Simulation summary

- Pd5In in C2/m: HSE06 mean atomic volume 15.6 Å^3/atom
- Ba2Au2HfS5 in #12: PBEsol mean atomic volume 23.2 Å^3/atom
- Hf3Pd in Pm-3n: PBEsol mean atomic volume 19.1 Å^3/atom
- Nb3ZnIn2 in #123: PET-MAD-S 1.6 (machine-learned potential) mean atomic volume 18.4 Å^3/atom
- CrCdO6I in #163, spin-unpolarized: r²SCAN mean atomic volume 12.2 Å^3/atom
- C6H5IN2 in #2: LDA mean atomic volume 12.5 Å^3/atom
- Zr2MoGe6 in #21: r2SCAN+SOC mean atomic volume 17.0 Å^3/atom
- CoPt4Ni3 in #139, under an applied pressure of 4.5 GPa: SevenNet-0 (machine-learned potential) mean atomic volume 13.1 Å^3/atom
- TiNb2WC4 in #160: r²SCAN mean atomic volume 10.7 Å^3/atom
- Cr2TaNbC4 in P2/m: PBEsol mean atomic volume 9.7 Å^3/atom
- Ca4Hf3TiO11 in #6: PBEsol mean atomic volume 13.1 Å^3/atom
- Ge8Cd2SeS5Te4 in Cm: PBEsol mean atomic volume 22.5 Å^3/atom
- Sb3AsS3 in R-3m: r2SCAN+D3(BJ) mean atomic volume 25.0 Å^3/atom
- C6H16O14 in #2, (001) in-plane biaxial strain of -1.5%: PET-MAD-S 1.6+D3(BJ) (machine-learned potential) mean atomic volume 7.0 Å^3/atom [experiment: unstrained C6H16O14 (P-1): volume 7.50 Å³/atom (295 K, diffraction)]
- Cu3Pd3In2SnSb in Pm, +1.5% biaxial strain in the (001) plane: SevenNet-0 (machine-learned potential) mean atomic volume 18.6 Å^3/atom
- Ta3Pd in #65, under an applied pressure of 8 GPa: r²SCAN mean atomic volume 16.5 Å^3/atom
- Cr3C2 in #63: SevenNet-l3i5 (machine-learned potential) mean atomic volume 9.0 Å^3/atom [experiment: Cr3C2 (Pnma): volume 8.98 Å³/atom (diffraction)]
- C11H24Cl6Al2Te2 in P-1: r2SCAN+D3(BJ) mean atomic volume 13.0 Å^3/atom
- AgTaNbSb3 in #24: PBEsol mean atomic volume 20.4 Å^3/atom
- C6H9N3S2 in #4, under an applied pressure of 1.5 GPa: rVV10 mean atomic volume 10.1 Å^3/atom
- Ag2PbSiO4 in I-4, at 8 GPa: PBEsol mean atomic volume 13.2 Å^3/atom
- Ta3Si5C8 in P3m1: MACE-MPA-0 (machine-learned potential) mean atomic volume 12.0 Å^3/atom
- CrAu2 in I4/mmm: LDA mean atomic volume 15.7 Å^3/atom
- Sc4In3N7 in #139, under an applied pressure of 12 GPa: PET-OMAD-S (machine-learned potential) mean atomic volume 11.1 Å^3/atom